- PtSnSe (P213), As substituting for Sn, 1 in 8: DFT (PBE) calculated ε(lowest unoccupied) − ε(highest occupied) 0.000 eV
- SnSrO2 (#14): r2SCAN meta-GGA calculated band-gap energy 1.9 eV
- SnHfS2Se2 (#156), neutral tin-site vacancy, 24-atom cell, from the pure elements: DFT-LDA (remark: doubtful: it includes the strain energy of another functional's geometry) defect formation energy 3.0 eV
- Sn2GeSi (R3m), (11-20) surface, 8.7 Å film, hydrogen-capped: DFT (PBEsol) calculated min. direct gap 1.016 eV
- rhombohedral GeSe (R3m): rev-vdW-DF2 atomic volume 23 Å³/atom [measured: GeSe (Pnma): volume = 22.91 Å³/atom (diffraction)]
- ZnTe, (110) surface, 6.4 Å film: SCAN VBM depth below vacuum 5.3 eV [measured: ionisation energy = 5.76 eV ((110) face)]
- epsilon-SnAg3 (#59), (100) surface, 4.8 Å film: PET-MAD-S 1.6 (machine-learned potential) surface energy σ 0.7 J/m^2
- Pb4SSeTe2 (#25): rev-vdW-DF2 hole effective mass (harmonic mean over directions) 0.110 mₑ